First-principles data

Crystal & Symmetry & System & Functional & Remark & Result & observed \\
\hline
MnGaGe & P4/nmm & Sn$_\text{Ga}$ center, 1 out of 8 & HSE06 hybrid DFT & - & ΔE$_{sub}$ 0.56 eV & - \\
Fe$_{2}$HfF$_{8}$ & I-42m & (110) facet, film 10.4 angstroms in thickness & HSE06 hybrid DFT & - & computed energy gap 3.66 eV & - \\
Mg$_{2}$CdZnSe$_{4}$ & P3m1 & - & PET-OMAD-S (machine-learned potential) & - & bulk modulus B 50 GPa & - \\
BiSbSeTe$_{2}$ & - & free-standing 2D crystal & r²SCAN+SOC & doubtful: it includes the strain energy of another functional's geometry & enthalpy of formation -0.20 eV atom⁻¹ & - \\
Cs$_{2}$Po$_{5}$ & C2/m & - & HSE06 hybrid DFT & doubtful: it includes the strain energy of another functional's geometry & enthalpy of formation -0.58 eV atom⁻¹ & - \\
La$_{2}$Ir$_{4}$ZnGe$_{3}$ & P-4m2 & Ga$_\text{Zn}$ center, 1 out of 4 & r2SCAN meta-GGA & - & lattice constant a 4.248 Å; c 10.33 Å; mean dopant–neighbour distance over the 4 closest atoms 2.510 Å; change in average atomic volume 0.110 % & - \\
CdHgC4N4S4 & I-4 & P substituting for S, 8.33% P & r2SCAN meta-GGA & - & computed width of the largest electronic gap close to E$_{F}$ 1.343 eV; computed energy gap between occupied and unoccupied states 1.182 eV & undoped CdHgC4N4S4 (I-4): band gap = 3.27 eV \\
Bi$_{2}$Pd & Fm-3m & (110) facet, film 11.9 angstroms in thickness & HSE06 hybrid DFT & - & vacuum work function 4.20 eV & - \\
La2YPt4Ga3 & C222 & Al substituting for Ga (8-fold site), 1 in 9 & DFT (PBEsol) & - & ΔE$_{sub}$ 0.04 eV & - \\
Mg$_{2}$Zn$_{3}$S$_{4}$Te & R3m & (11-20) facet, film 7.9 angstroms in thickness & DFT (PBEsol) & - & surface energy per unit area 0.32 J/m2 & - \\
GeS$_{2}$ (germanium(IV) sulfide) & P4$_{2}$/nmc & Cd$_\text{Ge}$ center, 1 out of 8 & HSE06+D3(BJ) & doubtful: it includes the strain energy of another functional's geometry & ΔE$_{sub}$ 2.86 eV & - \\
RuNi$_{6}$Zn & P4/mmm & V$_\text{Ni}$[0] center (next to 8 Ni, 2 Ru and 2 Zn), 32-atom simulation cell, with respect to the elemental phases & r²SCAN+rVV10 & doubtful: it includes the strain energy of another functional's geometry & formation energy 0.06 eV & - \\
AgHg$_{2}$BSe$_{4}$ & I-4 & - & r²SCAN+D4 & doubtful: it includes the strain energy of another functional's geometry & enthalpy of formation -0.17 eV atom⁻¹ & - \\
SrO$_{4}$Cl$_{2}$ & - & V$_\text{Sr}$[0] center in a sheet, periodic cell with 28 atoms & HSE06 hybrid DFT & doubtful: the run may have ended in a false, metastable or unconverged electronic or spin state & ionization potential 5.72 eV & - \\
Sc$_{3}$ZrN$_{4}$ & Cmmm & V$_\text{N}$[0] center (next to 4 Sc and 2 Zr), 32-atom simulation cell, with respect to the elemental phases & r2SCAN meta-GGA & - & formation energy 4.52 eV & - \\
SnSi5N8 & Pm & - & evGW0@PBEsol & - & computed width of the largest electronic gap close to E$_{F}$ 4.967 eV; computed energy gap between occupied and unoccupied states 4.967 eV & - \\
In2S2Se & C2/c & Pb substituting for In, 1 in 12 & DFT (PBEsol) & - & N(E) within ~0.4 eV of E$_{F}$ 0.096 states/eV per atom & - \\
WPt$_{5}$ & Cmmm & (010) facet, film 17.6 angstroms in thickness & EAM (force field) & - & surface energy per unit area 1.93 J/m2 & - \\
TaNiAl$_{2}$ & P4/mmm & (110) facet, film 6.0 angstroms in thickness & r2SCAN meta-GGA & - & N(E) within ~0.2 eV of E$_{F}$ 0.618 states/eV per atom & - \\
Y$_{2}$Pt$_{6}$Al & C2/m & - & HSE06 hybrid DFT & - & N(E) within ~0.2 eV of E$_{F}$ 0.352 states/eV per atom & - \\
pyrite iridium dioxide & - & F$_\text{O}$ center, 12.5% F-doped & DFT-LDA & - & N(E) within ~0.4 eV of E$_{F}$ 0.579 states/eV per atom & - \\
β-YF3-type gadolinium trifluoride & - & - & PBEsol+SOC & - & net magnetic moment μ 1.74 μ_B/atom & saturation moment per atom = 1.75 μB (powder, 2 K, VSM magnetometry) \\
Mg$_{14}$CrGa & P-6m2 & V$_\text{Mg}$[0] center (next to 2 Ga and 10 Mg), periodic cell with 32 atoms & v2-sregTM & - & N(E) within ~0.4 eV of E$_{F}$ 0.415 states/eV per atom; spin polarisation in the vicinity of the Fermi level -5.89 %; maximum local spin moment 3.820 Bohr magnetons & - \\
Sr$_{2}$Bi$_{2}$O$_{2}$S$_{3}$ & C2/m & (010) facet, film 4.0 angstroms in thickness & HSE06 hybrid DFT & - & surface energy per unit area 0.38 J/m2 & - \\
NbW$_{3}$Se$_{5}$Te$_{3}$ & P3m1 & Br$_\text{Se}$ center (site 3 of 5), 1 out of 15 & PET-OMAD-S (machine-learned potential) & doubtful: it includes the strain energy of another functional's geometry & ΔE$_{sub}$ 1.04 eV & - \\
TaIrRhCo & P-1 & - & HSE06 hybrid DFT & - & N(E) within ~0.4 eV of E$_{F}$ 0.321 states/eV per atom & - \\
CaMnIrGe$_{2}$ & I-4m2 & Ni$_\text{Ir}$ center, 20% Ni-doped & PBEsol+DMFT & - & largest screened d-shell local moment in the paramagnetic phase 2.612 Bohr magnetons; max. instantaneous d moment 2.999 Bohr magnetons & - \\
Ti$_{2}$NbRu$_{6}$Al$_{3}$ & P-3m1 & - & PET-MAD-S 1.6 (machine-learned potential) & - & enthalpy of formation -0.86 eV atom⁻¹ & - \\
V$_{2}$TiMoS$_{8}$ & Pmm2 & Cd$_\text{V}$ center (site 2 of 2), 1 out of 4 & DFT-LDA & - & N(E) within ~0.4 eV of E$_{F}$ 0.645 states/eV per atom; spin polarisation in the vicinity of the Fermi level 10.10 %; total spin moment m$_{s}$ of the cell 2.382 Bohr magnetons; maximum local spin moment 0.857 Bohr magnetons & - \\
Zr$_{6}$FeAs$_{2}$ & P31m & Ga$_\text{As}$ center, 1 out of 6 & r²SCAN+rVV10 & - & ΔE$_{sub}$ 1.74 eV & - \\
RbLiSe & P4/nmm & (100) facet, film 6.8 angstroms in thickness & vdW-DF-C09 & - & ionization potential 3.79 eV & - \\
TiPdZn$_{2}$ & F-43m & (110) facet, film 8.6 angstroms in thickness & r2SCAN meta-GGA & - & mean nearest-neighbour (NN) spacing 2.600 Å; geometric slab thickness excluding atomic radii 6.728 Å; minimum atomic pair distance r$_{min}$ 2.549 Å & - \\